Computed values

1. rhombohedral SnCd₄S₅ (R3̄m, rhombohedral): r2SCAN volume 21.2 Å³/atom
2. cubic IrCr₂ (Fd3̄m, cubic), +1% biaxial strain in the (001) plane: TM volume 12.2 Å³/atom
3. tetragonal Ti₅Te₄ (I4/m, tetragonal): r2SCAN volume 21.7 Å³/atom [experiment: volume 21.65 Å³/atom (diffraction)]
4. orthorhombic Cu₁₂Al₃Ti (Fmm2, orthorhombic): PBEsol volume 12.1 Å³/atom
5. NaCl-type SnTe, +0.5% uniaxial strain along [111]: PET-OMat-S (machine-learned potential) volume 32.9 Å³/atom [experiment: unstrained SnTe (Fm-3m): volume 31.11 Å³/atom (diffraction)]
6. TaO2 (Fmm2): HSE06+D3(BJ) volume 12.1 Å³/atom [experiment: TaO2 (I41/a): volume 11.31 Å³/atom (diffraction)]
7. hexagonal IrCaO₃ (P6₃22, hexagonal), at 4 GPa: LDA volume 12.6 Å³/atom [experiment: IrCaO3 (Cmcm) at ambient pressure: volume 11.30 Å³/atom (100 K, diffraction)]
8. monoclinic Pt₃PdLa₄Si₄ (C2, monoclinic): PET-OMat-S (machine-learned potential) volume 22.4 Å³/atom
9. orthorhombic Zn₂CaO₃ (Immm, orthorhombic), at 5 GPa: rigid-ion Morse (force field) volume 10.7 Å³/atom
10. orthorhombic Pd₆TiY (Pmm2, orthorhombic): PBEsol volume 15.7 Å³/atom
11. trigonal W₄HfSe₁₀ (P3̄m1, trigonal): r²SCAN+rVV10 volume 21.5 Å³/atom
12. Al4AsSb3 (I-42m): revTPSS volume 27.7 Å³/atom
13. tetragonal Ga₂CoMgSr (P4/mmm, tetragonal), spins alternating (001) planes: PBEsol volume 20.2 Å³/atom
14. hexagonal NiBaO₃ (P6₃mc, hexagonal), +2.25% biaxial strain in the (0001) plane: BEEF-vdW volume 14.4 Å³/atom [experiment: unstrained NiBaO3 (P63mc): volume 13.20 Å³/atom (diffraction)]
15. trigonal ordered Ti₀.₅Hf₀.₅Mn₂ (P3̄m1, trigonal): HSE06 volume 12.9 Å³/atom
16. hexagonal Sn₂InAg₉ (P6̄m2, hexagonal), +3% biaxial strain in the (0001) plane: r2SCAN volume 19.9 Å³/atom